HSE12s gives SnP (Cmc21, orthorhombic) a computed VBM–CBM gap of 1.21 eV.
GGA-PBEsol gives B5P2BiSb2 (R3m, rhombohedral) a volume per atom of 15.8 Å³ per atom.
LAK gives MgPd3 (Pmmn, orthorhombic) an average DOS within approximately ±0.2 eV of the Fermi level of 0.595 states/eV per atom.
GGA-PBEsol gives MnCo3 (P63/mmc, hexagonal) ((0001)-plane biaxial strain: +1%) a net spin moment of 0.52 Bohr magnetons per atom. Experimentally, unstrained Co0.75Mn0.25 (alloy, Fm-3m) has a saturation moment per atom of 0.5 μB (magnetisation).